First-principles data

Q: What does DFT-LDA give for LaCd2 [P6/mmm]?
A: The density of states N(E) averaged over approximately EF ± 0.4 eV is 0.642 states/eV per atom.

Q: What does PET-OMAD-S (machine-learned potential) give for rhombohedral CsBiTe2 [R-3m, no. 166]?
A: The C44 is 17.48 GPa, the VRH Poisson's ratio is 0.281, the longitudinal wave velocity of the polycrystalline aggregate is 2.488 km s⁻¹, the transverse wave speed cT in a polycrystalline solid is 1.374 km s⁻¹ and the Debye characteristic temperature from elastic data is 133.4 K.

Q: What does HSE give for orthorhombic BaMnSnSb [Cmcm, no. 63]?
A: The mean atomic volume is 30.8 Å³ per atom.

Q: What does r²SCAN give for orthorhombic ordered GaTa0.5Nb0.5O4 [Cmmm, no. 65]?
A: The mass per unit volume is 6.885 g cm⁻³, the mean nearest-neighbour (NN) spacing is 1.976 angstrom, the lattice parameter a is 6.473 angstrom, the lattice parameter b is 6.666 angstrom, the lattice parameter c is 6.051 angstrom and the average distance from the Nb site to its 6 nearest neighbors is 1.985 angstrom.

Task: estimate the rSCAN result for tetragonal Na2ZnSiS4 [I-4, no. 82] (remark: doubtful: it includes the strain energy of another functional's geometry).
Answer: E_form -1.13 eV/atom

Q: What does GGA-PBEsol give for tetragonal ordered Mg0.2Cd0.8Te [I-4, no. 82]?
A: The hole conductivity effective mass (directional harmonic mean) is 0.200 m₀.

Q: What does GGA-PBEsol give for orthorhombic ordered Mg0.25Zn0.75Se [Pmm2, no. 25]?
A: The min. optical phonon freq. at Γ (imag. as negative) is 56.11 cm⁻¹, the average ε∞ is 6.640, the Tr(κL)/3 at 300 K is 11.75 W/mK, the isotropic average of the lattice thermal conductivity tensor at 300 K in the absence of isotopic disorder is 12.19 W/mK and the direction-averaged n(0) is 2.577.

Task: estimate the GGA-PBEsol result for PdSb2 [Pnnm] (+1.2% uniaxial strain along [010]).
Answer: mean atomic volume 23.5 Å³ per atom
Measurements on unstrained PdSb2 (Pa-3) find a volume of 22.45 Å³/atom (diffraction).

Q: What does MS0 give for trigonal MgCdZn4Te6 [P3m1, no. 156] (remark: doubtful: it includes the strain energy of another functional's geometry)?
A: The E_form is -0.52 eV/atom.

Task: estimate the DFT-LDA result for trigonal TaNbSi3C5 [P3m1, no. 156] (at 6 GPa).
Answer: mean atomic volume 11.3 Å³ per atom

Task: estimate the GGA-PBEsol result for tetragonal GaP (gallium(III) phosphide) [P4_2/mnm, no. 136] (remark: doubtful).
Answer: ε(0) 11.9
As measured, GaP (cubic, F-43m) has a static permittivity of 11.1.

Task: estimate the r2SCAN+D3(BJ)-ATM result for tetragonal LaPdGeO [P4/nmm, no. 129].
Answer: E_form -1.63 eV/atom

Task: estimate the r2SCAN+D4 result for orthorhombic CaF2 (calcium fluoride) [Pnma, no. 62].
Answer: mean atomic volume 12.2 Å³ per atom
Experimentally, CaF2 (Fm-3m) has a volume of 13.59 Å³/atom (298 K, diffraction).

Task: estimate the optB86b-vdW result for trigonal In3SbTe2 (IST) [P-3m1, no. 164].
Answer: density of states N(E) averaged over approximately EF ± 0.2 eV 0.316 states/eV per atom

Q: What does r²SCAN give for β-mercuric sulfide [F-43m, no. 216] (+1% (001) biaxial strain)?
A: The min. optical phonon freq. at Γ (imag. as negative) is 150.2 cm⁻¹.

Q: What does DFT-LDA give for cubic Sr3GaO [Pm-3m, no. 221]?
A: The B0 is 48 GPa.